DFT results

Compound	Space group	System	Functional	Remark	Result	observed
C15 MgCu2	-	-	PBE	-	average DOS within approximately ±0.2 eV of the Fermi level 0.409 states/eV per atom	-
AlPS4	#112	+1% (001) biaxial strain	PET-MAD-S 1.6+D3(BJ) (machine-learned potential)	without LO-TO splitting	highest phonon wavenumber at q = 0 (without LO–TO splitting) 587 cm-1	-
YScAl2O6	#14	-	SevenNet-l3i5 (machine-learned potential)	-	lowest optical phonon frequency at Γ (imaginary shown as negative) -89.62 cm-1	-
anatase HfO2	#141	-	LDA	doubtful; without LO-TO splitting	highest phonon wavenumber at q = 0 (without LO–TO splitting) 676 cm-1	HfO2 (P21/c): highest zone-centre phonon = 773 cm⁻¹ (Raman scattering)
PtCo7Ge7Si	Cm	-	r2SCAN	-	atomic volume 13 Å³/atom	-
Ge5Si2C3	#160	-	r2SCAN	doubtful: it includes the strain energy of another functional's geometry	E_f 0.5 eV per atom	-
CoAl5	#123	-	EAM (force field)	without LO-TO splitting	highest phonon wavenumber at q = 0 (without LO–TO splitting) 297 cm-1	-
PbZnNCl	#156	-3% (0001) biaxial strain	rev-vdW-DF2	-	εzz (z normal to the (0001) plane) 1.253 %	-
MgSeO4	#63	-	MACE-MPA-0 (machine-learned potential)	-	E_f -1.6 eV per atom	MgSeO4 (phase not stated): formation enthalpy = -968.51 kJ/mol (298 K)
H4CoO2Cl2	#71	-	r2SCAN	-	largest local magnetic moment (spin contribution) 2.523 Bohr magnetons	H4CoO2Cl2 (C2/m): ordered moment = 3.3 μB (single crystal, for Co, neutron diffraction)
ZnAl2O4 spinel	-	-	rigid-ion Morse (force field)	-	atomic volume 9 Å³/atom	volume = 9.44 Å³/atom (diffraction)
Sc3Al2InN6	#12	lattice fixed to that of Sc3Al2GaN6	PBE	-	calculated band-gap energy 0.8 eV	-
ScGeSe2I	I-4m2	-	PBEsol	without LO-TO splitting	highest phonon wavenumber at q = 0 (without LO–TO splitting) 273 cm-1	-
ordered GaSe0.5S0.5	-	two-dimensional structure, in-plane strain: +3%, biaxial	HSE06@PBE	-	calculated smallest valence-to-conduction band gap at the same k-point 2.307 eV	-
trigonal BaSi2	P-3m1	+1.5% shear strain between [11-20] and [0001]	PBE	doubtful	Fermi-surface average of vF 5.446 10⁵ m/s	-
ordered PbS0.2Te0.8	#139	+2% (001) biaxial strain	MACE-MPA-0 (machine-learned potential)	-	strain energy 7.730 meV per atom; average in-plane normal stress (+ tensile, − compressive) 1.734 GPa	-
VSnS4	#156	+1% (0001) biaxial strain	HSE06	-	net magnetization 0.2 μ_B/atom	-
Pb2Hg2SSe3	Pm	-	PBE	-	atomic volume 30 Å³/atom	-
ordered SbTe0.5Se0.5	#156	-	r2SCAN	doubtful: it includes the strain energy of another functional's geometry	E_f -0.1 eV per atom	-
GeBi2Sb2Te7	#164	+3% (0001) biaxial strain	LDA	-	strain energy 12.82 meV per atom; average in-plane normal stress (+ tensile, − compressive) 2.116 GPa	-
MgCd2ZnTe4	#8	-	MACE-MPA-0+D3(BJ) (machine-learned potential)	-	atomic volume 33 Å³/atom	-
Fe3Pt4Ni5	#38	+4.5% equibiaxial strain in (010), other strain components zero	PBEsol	-	nearest-neighbor distance averaged over all atoms 2.573 Å; distance from nickel to the closest atom in its first coordination shell 2.542 Å; longest Ni bond length in the first coordination shell 2.891 Å	-
LaLuSc2O6	#164	+1% equibiaxial strain in (0001), other strain components zero	LAK	-	hole effective mass mh* harmonically averaged over directions 2.038 mₑ	-
YScInN3	P3m1	-1.5% biaxial strain in the (0001) plane	PBE	-	εs 47	-
MoGeSi	I4mm	-	PBE	-	E_f -0.3 eV per atom	-
w-AlN	-	-	PBEsol0	-	calculated smallest valence-to-conduction band gap at the same k-point 6.182 eV	band gap = 6.2 eV (wurtzite, 300 K, direct)
HfZrNb2O8	C222	-	PBE	-	density ρ 5.827 g/cm³; nearest-neighbor distance averaged over all atoms 2.055 Å; unit-cell parameter a 5.673 Å; b-axis lattice constant 10.33 Å; unit-cell edge length c 5.674 Å; average Nb-site bond length (6 nearest neighbors) 2.061 Å	-
Pd4Al3Si	#146	-	r2SCAN	-	atomic volume 14 Å³/atom	-
CsTi2CP	P4mm	-	r2SCAN+SOC	doubtful: it includes the strain energy of another functional's geometry	E_f -0.6 eV per atom	-
Fe2Co3Pt	#65	-1.6% (100) biaxial strain	PBEsol	-	atomic volume 11 Å³/atom	-
ordered Mg0.2Zn0.8S	#160	+3% equibiaxial strain in (0001), other strain components zero	PBE+D3	-	conduction-band effective mass 0.18 mₑ	-
KAu2BN2	I4/mmm	-	r2SCAN	-	average DOS within approximately ±0.2 eV of the Fermi level 0.311 states/eV per atom	-